crystal, symmetry, case, method, result, experimental value
orthorhombic zinc monoarsenide, Pbca, -0.8% uniaxial strain along [010], r2SCAN meta-GGA, lowest optical phonon at the zone centre (negative if imaginary) 57.15 cm⁻¹; mean lattice thermal conductivity at 300 K 3.386 W/(m K); mean lattice thermal conductivity at 300 K with a single isotope of each element 3.402 W/(m K), "unstrained ZnAs (Pbca): thermal conductivity = 2 W/(m K) (295 K, total conductivity measured at 2-400 K)"
trigonal B3GaAs4, P3m1, -, SevenNet-0 (machine-learned potential), lowest optical phonon at the zone centre (negative if imaginary) 57.72 cm⁻¹, -
orthorhombic SrCaIr4Ge4, Cmmm, +1.5% biaxial strain in the (001) plane, r2SCAN meta-GGA, lowest optical phonon at the zone centre (negative if imaginary) 75.31 cm⁻¹, -
rhombohedral BaSr2Ga3Sn3H3, R3, -, GGA-PBEsol, lowest optical phonon at the zone centre (negative if imaginary) 72.47 cm⁻¹, -